Computed values

Within HSE06 hybrid DFT, hexagonal aluminum diboride [P6/mmm] is found to have a D(E) averaged from about 0.4 eV below to about 0.4 eV above EF of 0.110 states/eV per atom.
tetragonal IrCo2Al3 [P4/mmm] was studied in r2SCAN meta-GGA, where its D(E) averaged from about 0.4 eV below to about 0.4 eV above EF equals 0.290 states/eV per atom, its spin polarization near the Fermi level equals 39.98 % and its maximum spin magnetic moment on a single atom equals 0.477 μ_B.
Within HSE06+D3(BJ), trigonal ordered ZrPtSe3.5Te0.5 [P3m1] (+1.5% strain applied along the [1-100] axis) is found to have a D(E) averaged from about 0.4 eV below to about 0.4 eV above EF of 0.160 states/eV per atom, a strain energy per atom of 1.873 meV/atom and a uniaxial stress (+ tensile, − compressive) of 1.845 GPa.
tetragonal ordered Mg0.5Cd0.5Sc4Zr [I4/mmm] ((110) biaxial strain, ε = +0.8%) was studied in SCAN+rVV10, where its D(E) averaged from about 0.4 eV below to about 0.4 eV above EF equals 1.351 states/eV per atom.
Within r2SCAN meta-GGA, triclinic Zr3CuAu2Ga3Sn3 [P-1] is found to have a D(E) averaged from about 0.4 eV below to about 0.4 eV above EF of 0.378 states/eV per atom, a Hill shear modulus of 39.88 GPa, a Young's modulus (Voigt–Reuss–Hill average) of 107.0 GPa, a maximum zone-centre vibrational frequency of the computational cell of 223.3 cm-1, a ΔH_mix relative to ZrAuGaSn (Pmmm) and ZrCuGaSn (Pmmm) of 4.096 meV/atom and a VRH Poisson's ratio of 0.342.
Within WC, monoclinic ordered Ti5Al0.5Ga0.5 [C2/m] is found to have a D(E) averaged from about 0.4 eV below to about 0.4 eV above EF of 1.308 states/eV per atom.
Within r2SCAN meta-GGA, tetragonal ordered Ca4Sn0.5Ge0.5P [I4/mmm] is found to have a D(E) averaged from about 0.4 eV below to about 0.4 eV above EF of 0.361 states/eV per atom.
Within r2SCAN meta-GGA, orthorhombic MnInSn [Pmmm] is found to have a D(E) averaged from about 0.4 eV below to about 0.4 eV above EF of 0.526 states/eV per atom, a maximum zone-centre vibrational frequency of the computational cell of 213.2 cm-1 and a maximum spin magnetic moment on a single atom of 3.741 μ_B.
Within HSE06 hybrid DFT, LaZnAl2Si [Fmm2] is found to have a D(E) averaged from about 0.4 eV below to about 0.4 eV above EF of 0.390 states/eV per atom.
GaAl5N5As [Cm] was studied in OFR2, where its D(E) averaged from about 0.4 eV below to about 0.4 eV above EF equals 0.062 states/eV per atom.
Within r2SCAN+SOC, orthorhombic TiV3Rh2Pt2 [Fmmm] is found to have a D(E) averaged from about 0.4 eV below to about 0.4 eV above EF of 0.951 states/eV per atom.
cubic VMo [Pm-3m] was studied in DFT (PBEsol), where its D(E) averaged from about 0.4 eV below to about 0.4 eV above EF equals 0.823 states/eV per atom, its Hill shear modulus equals 77.28 GPa, its Young's modulus (Voigt–Reuss–Hill average) equals 209.7 GPa, its maximum zone-centre vibrational frequency of the computational cell equals 300.9 cm-1, its mixing energy relative to Mo and V in the Im-3m structure equals -125.1 meV/atom and its VRH Poisson's ratio equals 0.357.
Within r2SCAN meta-GGA, hexagonal Co6ZnGaSn4 [P6/mmm] (fixed Co6ZnGaGe4 cell) is found to have a D(E) averaged from about 0.4 eV below to about 0.4 eV above EF of 0.572 states/eV per atom, a spin polarization near the Fermi level of -50.42 % and a maximum spin magnetic moment on a single atom of 0.722 μ_B.
monoclinic Pd3Ag2AuO6 [P2/m] was studied in HSE06 hybrid DFT, where its D(E) averaged from about 0.4 eV below to about 0.4 eV above EF equals 0.240 states/eV per atom.
Within DFT (PBEsol), monoclinic CoCu4 [C2/m] is found to have a D(E) averaged from about 0.4 eV below to about 0.4 eV above EF of 0.586 states/eV per atom, a spin polarization near the Fermi level of -43.01 % and a maximum spin magnetic moment on a single atom of 1.547 μ_B.
spinel MnV2O4 was studied in r2SCAN+rVV10 (remark: not the ground state), where its D(E) averaged from about 0.4 eV below to about 0.4 eV above EF equals 0.567 states/eV per atom, its spin polarization near the Fermi level equals 98.96 % and its maximum spin magnetic moment on a single atom equals 4.137 μ_B. In experiments on MnV2O4 (Fd-3m), the ordered moment is 4.2 μB (for Mn, roughly, at 5 K, by neutron diffraction, on a powder).